RbMgAlSb₂ (space group No. 12) by r²SCAN+rVV10 => calculated smallest valence-to-conduction band separation at the same k-point 1.16 eV, calculated band gap with SOC 0.96 eV
CdCl2-type CdBr2 (space group R-3m) by GW (G0W0@r²SCAN) => calculated smallest valence-to-conduction band separation at the same k-point 5.02 eV, Z_VBM 0.79, quasiparticle renormalization factor Z at the CBM 0.83, calculated band gap with SOC 4.73 eV, calculated Eg^dir (with SOC) 4.86 eV; vs experiment: band gap = 4.5 eV, optical gap = 4.96 eV (lowest exciton absorption band)
tetragonal BiOBr (space group P4/nmm) by GW (G0W0@r²SCAN) => calculated smallest valence-to-conduction band separation at the same k-point 3.91 eV, Z_VBM 0.78, quasiparticle renormalization factor Z at the CBM 0.82, calculated band gap with SOC 3.19 eV, calculated Eg^dir (with SOC) 3.51 eV; vs experiment: smallest direct gap = 3.0 eV (293 K, optical absorption), band gap = 2.64 eV (PbFCl type)
Rb₂Te₅ (space group No. 12) by hybrid DFT (HSE06) => calculated smallest valence-to-conduction band separation at the same k-point 1.09 eV, calculated band gap with SOC 0.75 eV, calculated Eg^dir (with SOC) 1.04 eV